Computed values

According to r²SCAN+rVV10, YOF in R-3m has an atomic volume of 14 Å3/atom. As measured, it has a volume of 13.10 Å³/atom (diffraction).
According to GGA-PBE, the (010) facet of orthorhombic ThAl intermetallic in Cmcm, orthorhombic has a WF of 2.8 eV.
At the r²SCAN+rVV10 level, CaCoSi in P4/nmm shows a highest magnetic moment on any atom of 0.86 Bohr magnetons, a volume magnetization μ0M of 0.00 T, an absolute spin polarisation at the Fermi level of 0.0 % and a FM stabilisation energy against the most favourable competing order of -26 meV per magnetic atom.
At the r²SCAN level, YbHCl in P4/nmm shows an E_f of -1.7 eV/atom.
At the HSE06 with charged-cell correction level, 4H-SiC:Al ([Al] = 10^19.55 cm⁻³, growth temperature 1700 °C, anion share 1) shows an acceptor depth of 0.213 eV.
At the r²SCAN level, a H interstitial (H_i) in tetragonal Tb5Ni2Pb intermetallic in I4/mcm, tetragonal (remark: 4f moments left out) shows a binding energy of an extra hydrogen atom to the host lattice of 1.17 eV, a relaxation volume of one H interstitial of 0.4 Å3 and a total magnetic moment of the cell with one extra H atom relative to the pristine cell of -0.93 Bohr magnetons.
According to r²SCAN, rhombohedral MgCN2 in R-3m, rhombohedral has an E_f of -0.8 eV/atom. Experiment gives MgCN2 (R-3m) a formation enthalpy of -61 kcal/mol (298 K).
According to r²SCAN+rVV10, TlGeSbTe3 in P3m1 has an atomic volume of 31 Å3/atom.